Simulation summary

Q: What does r2SCAN meta-GGA give for V2Pt3Zn (space group P4/mmm) (+1.5% uniaxial strain along [001], other dimensions held)?
A: The lowest optical-branch frequency at the BZ center (negative for an imaginary mode) is 61.33 cm⁻¹.

Q: What does r2SCAN meta-GGA give for SnCuLa₃Se₇ (space group No. 173)?
A: The unit cell dimension a is 10.77 Å, the unit-cell parameter c is 6.379 Å, the mass per unit volume is 5.970 g/cm3, the average distance from each atom to its closest neighbor is 2.585 Å, the distance from tin to the closest atom in its first coordination shell is 2.495 Å and the maximum first-shell bond length around tin is 2.541 Å.
When it is measured, a = 10.721, c = 6.277 Å (hexagonal) and the density is 6.1208 g/cm³ (hexagonal, calculated from X-ray cell).

Task: estimate the HSE06 hybrid DFT result for NbTaSr₂O₇ (space group No. 8) (-4.5% biaxial strain in the (001) plane).
Answer: calculated electronic band gap 5.86 eV

Task: estimate the rev-vdW-DF2 result for Ta₂SiP₃ (space group No. 115) (on the lattice of Hf2SiP3).
Answer: average DOS within approximately ±0.2 eV of the Fermi level 0.270 states/eV per atom

Q: What does HISS give for Bi₂SnAu₃ (space group No. 69)?
A: The average DOS within approximately ±0.4 eV of the Fermi level is 0.377 states/eV per atom.

Task: estimate the DFT-LDA result for silver indium selenide (space group No. 12).
Answer: V/N 21.2 A^3/atom
As measured, AgInSe2 (I-42d) has a volume of 27.00 Å³/atom (diffraction).

Q: What does MN12-SX give for Be₂KCsBr₆ (space group No. 8)?
A: The calculated Eg (direct) is 4.869 eV.

Task: estimate the r2SCAN+D4 result for BiHgKBr₃Cl₃ (space group No. 1).
Answer: calculated Eg (direct) 3.155 eV